Simulation summary

ordered Hf₀.₅Zr₀.₅S₃ (space group Pm) | HSE06 | electron complexity factor (HSE06): 3.1 | me* (HSE06, lightest direction): 0.30 m₀ | largest principal electron effective mass (HSE06): 24.02 m₀ | smallest HSE06 direct gap between the first and second conduction bands near the band edge: 0.65 eV | assured electron complexity factor (HSE06): 3.1 | assured HSE06 electron DOS effective mass: 1.52 m₀
Mg₃InN (space group Pm3̄m) | r2SCAN | shear modulus G: 51 GPa | E: 125 GPa
Na3Mg6AlP6O24 (space group R-3c), element: Mg | a learned potential, harmonic, on a structure that the potential relaxed and DFT didn't | frequency of the softest zone-centre optic mode with a machine-learning interatomic potential (negative when imaginary): 85 1/cm | ML-potential frequency of the top Gamma-point phonon excluding the LO shift: 1171 1/cm | phonon ω_min over cell-doubling q (ML potential, < 0 if imaginary): 89 1/cm | wavenumber of the largest imaginary mode from a machine-learned force field (written as negative, 0 if absent): 0 1/cm | phonon ω_max (MLIP): 1192 1/cm | ⟨ωph⟩ (ML potential): 495 1/cm
C17H50Br (space group P1), wavelength: 633, thickness: 10 | r2SCAN, from the optical spectrum | plasma frequency of the conduction electrons: 1.66 eV
Sc2Cu3Sb3 (space group Imm2) | r2SCAN | magnetization M: 0.0 μ_B/atom
(210)-oriented In₄Ge₄O₁₃F surface (space group F4̄3m) | r2SCAN+rVV10 | surface energy: 1.2 J/m2
Ca₄ScN₃ (space group R3̄m) | r2SCAN, for the best-conducting or the mean polarisation | interband onset energy (interband ε₂ = 1, best-conducting or average polarisation): 2.03 eV | energy ħω_pl of the lowest plasma resonance (highest-conductivity or mean polarisation): 1.31 eV
NiO (space group Fm3̄m), temperature: 300, grain: 20 | Boltzmann equation in PET-OMat, on a structure that the potential relaxed and DFT didn't | mean phonon thermal conductivity κph at 300 K and 20 nm grain size from the Boltzmann transport equation with a machine-learned interatomic potential: 8.61 W/m-K
Cs2SnTe4 (space group Pnma) | DD-RSH-CAM with spin-orbit coupling | calculated E_gap: 1.3 eV
monoclinic VO₂ (space group P2₁/c), temperature: 300 | r2SCAN+U (remark: without scattering by spins) | lattice thermal conductivity along the most conductive direction at 300 K (BTE, r2SCAN+U): 6.26 W/m-K | average κL at 300 K without isotope scattering (r2SCAN+U, phonon BTE): 5.67 W/m-K | κph,a (300 K, r2SCAN+U BTE): 6.22 W/m-K | lattice thermal conductivity along the b axis at 300 K (BTE, r2SCAN+U): 5.24 W/m-K | r²SCAN+U Boltzmann transport lattice thermal conductivity κ_lat along [001] at 300 K: 5.58 W/m-K; vs experiment: thermal conductivity = 3.5 W/(m K) (polycrystal, 99% dense, 295 K, laser flash)
CuTaO₃ (space group R3̄c), temperature: 300 | Boltzmann equation in r2SCAN+U | r2SCAN+U direction-averaged lattice thermal conductivity κL at 300 K: 5.42 W/m-K | κ_lat along the lowest-conductivity axis (T = 300 K, BTE, r²SCAN+U): 5.10 W/m-K | lattice thermal conductivity anisotropy κ_max/κ_min at 300 K (r2SCAN+U, BTE): 1.19 | mean relative phonon linewidth at 300 K (r2SCAN+U): 3.9 % | off-diagonal share of the phonon thermal conductivity at 300 K in an r2SCAN+U BTE calculation: 10.90 %
BaSeF (space group C2/m) | r2SCAN | ΔR between polarizations at 633 nm: 62 points | ⟨ε2^inter⟩ (λ = 800–2500 nm): 1.6 | mean absorption cross section per unit volume of a small sphere in water at wavelengths from 700 to 1350 nm: 37.0 μm² per μm³ | mean absorption cross section per unit volume of a small sphere in water at wavelengths from 400 to 700 nm: 6.0 μm² per μm³